formula, space group, system, functional, remark, result, measured
Ag1 Pd5, No. 123, -, DFT-PBEsol, without LO-TO splitting, highest zone-center phonon frequency 221 cm⁻¹, -
Ag1 Ba1 Ga3, No. 107, +0.8% biaxial strain in the (001) plane, hybrid DFT (HSE06), without LO-TO splitting, highest zone-center phonon frequency 162 cm⁻¹, -
CdZn3S3Te, P3m1, at 2 GPa, MACE-MPA-0 (machine-learned potential), -, volume 23.2 Å³ per atom, -
Ca2 In1 Ir1 N1, No. 123, -, PET-OMat-S (machine-learned potential), without LO-TO splitting, highest zone-center phonon frequency 801 cm⁻¹, -
Ni1 Si2, No. 225, -, vdW-DF2, -, "density of states within about 0.2 eV of the Fermi level 0.325 states/eV per atom; mean Fermi velocity 7.400 10⁵ m/s; Drude plasma energy (mean over directions) 6.007 eV; resistivity times mean free path, ρλ (mean over directions) 11.42 10⁻¹⁶ Ω m²", plasma energy = 4.6 eV
Pb1 Sc3, No. 221, -, DFT (r2SCAN), -, volume 23.6 Å³ per atom, -
Ga1 In1 S1 Se2 Te1 Zn1, No. 1, -, optB88-vdW, -, computed band gap 1.03 eV, -
La2PtSi3, Pmm2, -, DFT-PBEsol, -, computed band gap 0.00 eV, -
Cu1 In3 P2 Se2, No. 115, -, DFT (r2SCAN), -, density 5.176 g/cm³; mean distance to the nearest neighbour 2.506 Å; lattice constant a 4.158 Å; lattice constant c 11.65 Å; mean distance from the In site to its 4 nearest neighbours 2.577 Å, -
Rh2Sn3Pb, Fmm2, -, DFT (r2SCAN), -, density 10.47 g/cm³; mean distance to the nearest neighbour 2.806 Å; lattice constant a 5.778 Å; lattice constant b 9.279 Å; lattice constant c 9.100 Å; mean distance from the Pb site to its 15 nearest neighbours 3.274 Å, -
Mo2 S8 Ta1 W1, No. 156, +1% biaxial strain in the (0001) plane, LAK, -, computed band gap 0.00 eV, -
Al1 Si1 Te1, No. 166, -, r²SCAN+rVV10, -, volume 27.1 Å³ per atom, -